wurtzite carborundum, +4.5% shear deformation between [1-100] and [0001] by B3LYP => computed band gap E_g 3.87 eV; vs experiment: unstrained SiC (2H, P63mc): band gap = 3.3 eV (indirect)
strontium monoxide [#194] by MN12-SX => computed band gap E_g 4.16 eV; vs experiment: SrO (Fm-3m): band gap = 5.7 eV
BaVPO6 [#149], constrained to the BaVAsO6 lattice by HSE06 => computed band gap E_g 2.70 eV
LaBiRuAlO6 [#146], pressure: 12 GPa by PBEsol+SOC => computed band gap E_g 0.00 eV
Al3PAs2 [P3m1], at 3 GPa by rSCAN => computed band gap E_g 1.66 eV
ScAg2Al3 [P6/mmm], on the lattice of ScCu2Al3 by r²SCAN => computed band gap E_g 0.00 eV
InGaAsSb [#24] by MS1 => computed band gap E_g 0.00 eV
Cu2Al2SeS3 [C2], +2% uniaxial strain along [010] by SOGGA => computed band gap E_g 1.47 eV
Sn3VS7Te [P3m1] by LDA => computed band gap E_g 0.00 eV
ZnPSe3 [#148] by HSE06+D3 => computed band gap E_g 2.31 eV
HfTiS6 [#6] by rVV10 => computed band gap E_g 0.64 eV
TaGa [Cmcm] by HSE06 => computed band gap E_g 0.00 eV
Lu2Mn3NiSn4 [#21], constrained to the Lu2Mn3NiGe4 lattice by HSE06 => computed band gap E_g 0.00 eV
Pd5Ag4 [#139] by SG4 => computed band gap E_g 0.00 eV
LaScPt2Zn [#119], (001) biaxial strain, ε = -1.5% by HSEsol => computed band gap E_g 0.00 eV
potassium metatantalate [#221], -1.2% [001] uniaxial strain by vdW-DF-C09 => computed band gap E_g 2.01 eV; vs experiment: unstrained KTaO3 (Pm-3m): band gap = 3.5 eV (powder, diffuse reflectance)